Computed values

Within PBE, Al$_5$In$_2$P$_2$As$_5$ (space group R3m) is found to have a cell volume per atom of 24.3 Å³ per atom.
Experiment gives VO2 (P21/c) a volume of 9.84 Å³/atom (diffraction). VO2 (space group I41/amd) was studied in PBE, where its cell volume per atom equals 11.0 Å³ per atom.
Ag$_2$Zr (space group I4/mmm) was studied in PET-OMAD-S (machine-learned potential), where its cell volume per atom equals 18.3 Å³ per atom.
PdCa$_4$O$_6$ (space group R$\bar{3}$c) (under biaxial strain of -2.4% in the (0001) plane) was studied in AM05, where its theoretical E$_g$ equals 1.79 eV.
Within PBEsol, HgPbSTe (space group Pmm2) is found to have a cell volume per atom of 28.9 Å³ per atom.
Experimentally, unstrained PbBa2O4 (I4/mmm) has a band gap of 1.45 eV (powder, diffuse reflectance). Within WC, K2NiF4-type PbBa$_2$O$_4$ ([001]–[110] shear strain: +3.6%) is found to have a theoretical E$_g$ of 1.21 eV.
PbZrO3 (space group Pnma) was studied in PBEsol (remark: doubtful: it includes the strain energy of another functional's geometry), where its energy difference ΔE with respect to the Amm2 phase equals -6.46 meV atom⁻¹.
Within PBE, AgMo (space group Cmmm) (+1% strain applied along the [001] axis) is found to have a longest center-to-vertex distance in the Mo coordination polyhedron of 3.328 angstrom and an average lateral strain of -0.281 %.